Calculated properties

At the r2SCAN level, TaCr2SiC4 in P3m1 (at 4.5 GPa) shows a calculated band gap of 0.0 eV.
At the optB88-vdW level, In3AlAs4 in R3m shows a calculated band gap of 0.0 eV.
At the HSE06 level, zinc-blende strontium oxide shows a calculated band gap of 3.7 eV. In the lab, SrO (Fm-3m) shows a band gap of 5.77 eV.
At the HSE06 level, Na4Br2IClF4 in Amm2 shows a calculated band gap of 3.1 eV.
At the HSE06 level, Ag2CO3 in P21/m (+1.5% shear strain between [001] and [010]) shows a calculated band gap of 2.1 eV. In the lab, unstrained Ag2CO3 (monoclinic, P21/m) shows a band gap of 2.36 eV (powder, UV-vis diffuse reflectance).
According to r2SCAN, Lu2C3N6 in R32 has a calculated band gap of 4.1 eV.
According to DD-r2SCANH, SrCO3 in R3m has a calculated band gap of 8.2 eV.
According to GW (G0W0 from HSE06), YIn3GaN5 in R3m has a calculated band gap of 1.1 eV.
According to PBEsol, Fr2KYI6 in Fm-3m (on the lattice of Fr2KYBr6) has a calculated band gap of 3.0 eV.
According to OFR2, WSi in P4/nmm (+2% uniaxial strain along [100], other dimensions held) has a calculated band gap of 0.0 eV.
According to HSE06, AuCu in C2/m has a calculated band gap of 0.0 eV.
At the HSE06 level, CdZn2STe2 in I-4m2 (+3% uniaxial strain along [001], other dimensions held) shows a calculated band gap of 1.5 eV.
At the HSE03+SOC level, Ru2Pt in I4/mmm shows a calculated band gap of 0.0 eV.
At the PBEsol+DMFT level, V6C3N2 in C2/m shows a calculated band gap of 0.0 eV.
At the HSE12s+SOC level, Sc3RuGa2Al3 in P-62m shows a calculated band gap of 0.0 eV.
According to r2SCAN, Rh2PtCu2Al3 in Cmm2 has a calculated band gap of 0.0 eV.